First-principles data

Task: estimate the MACE-MPA-0 (machine-learned potential) result for Zr₂Au₂GaAl intermetallic (P6̄m2).
Answer: modulus of rigidity (Hill average) 61.71 GPa, Hill Young's modulus EH 158.8 GPa, C11 236.6 GPa, C12 102.8 GPa, C13 85.89 GPa and C33 140.4 GPa

Q: What does HISS give for manganese germanide (Mn₂Ge) (P6₃/mmc) (under +4.5% shear between [0001] and [112̄0]) (remark: doubtful)?
A: The total energy per atom referenced to zero strain is 2.550 meV atom⁻¹ and the τ is 1.002 GPa.

Q: What does HSE12s+SOC give for Ta₂ZnGa₃ intermetallic (R3̄m)?
A: The average DOS within approximately ±0.2 eV of the Fermi level is 0.173 states/eV per atom.

Q: What does HSE give for hafnium yttrium boride (HfYB₄) (Pmmm)?
A: The average DOS within approximately ±0.2 eV of the Fermi level is 0.172 states/eV per atom, the modulus of rigidity (Hill average) is 212.0 GPa, the Hill Young's modulus EH is 476.5 GPa, the Poisson's ratio (Hill) is 0.124, the vL (polycrystal) is 7.904 km/s and the polycrystalline transverse sound velocity is 5.179 km/s.

Task: estimate the PET-MAD-S 1.6 (machine-learned potential) result for barium scandium oxide (Ba₃Sc₂O₆) (I4/mmm).
Answer: bulk modulus B0 97 GPa

Q: What does LDA give for gallium aluminum antimonide (GaAlSb₂) (Pmm2)?
A: The vL (polycrystal) is 4.447 km/s, the polycrystalline transverse sound velocity is 2.518 km/s and the Debye temperature (elastic) is 274.5 K.

Task: estimate the GGA-PBEsol result for NaCaAt₃ (P6₃/mmc) (at 1 GPa).
Answer: lowest zone-center optical phonon frequency (negative if imaginary) -73.42 1/cm, average electronic part of the relative permittivity 4.536 and orientationally averaged refractive index in the long-wavelength limit 2.130

Task: estimate the vdW-DF2 result for calcium platinum arsenide (CaPtAs) (P6̄m2).
Answer: ΔEf -1.03 eV/atom

Task: estimate the GW (G0W0@r2SCAN) result for CrVO4-type InVO₄ (under +0.75% shear between [010] and [001]).
Answer: computed smallest valence-to-conduction band gap at the same k-point 5.483 eV

Q: What does LAK give for indium nitride (InN) (F4̄3m) (at 5 GPa)?
A: The V/N is 15.7 Å³ per atom.
Experimentally, InN (P63mc) at ambient pressure has a volume of 15.39 Å³/atom (diffraction).

Q: What does PET-MAD-S 1.6+D3(BJ) (machine-learned potential) give for Ga₉NAs₈ (P31m) (under biaxial strain of +1.6% in the (101̄0) plane) (remark: without LO-TO splitting)?
A: The highest optical phonon frequency at Γ is 456 1/cm.

Task: estimate the revTPSS result for SrAl2S4 (I422) (remark: doubtful).
Answer: direction-averaged hole mass mh (harmonic mean) 1.355 mₑ

Q: What does MACE-MPA-0 (machine-learned potential) give for ScPdCdZn intermetallic (F4̄3m)?
A: The modulus of rigidity (Hill average) is 13.39 GPa, the Hill Young's modulus EH is 38.13 GPa, the C11 is 86.00 GPa, the C12 is 81.52 GPa, the C44 is 34.65 GPa and the Poisson's ratio (Hill) is 0.423.

Q: What does HSE give for beryllium cadmium selenide (BeCdSe₂) (Pmc2₁)?
A: The computed smallest valence-to-conduction band gap at the same k-point is 2.506 eV and the direction-averaged hole mass mh (harmonic mean) is 0.432 mₑ.

Task: estimate the LDA result for vanadium iron aluminum silicide (VFe₄AlSi₂) (R3̄m) (under biaxial strain of -2.25% in the (101̄0) plane).
Answer: computed smallest valence-to-conduction band gap at the same k-point 0.214 eV

Q: What does HSE give for CoAg₂Cu intermetallic (P4/mmm)?
A: The ΔEf is 0.12 eV/atom.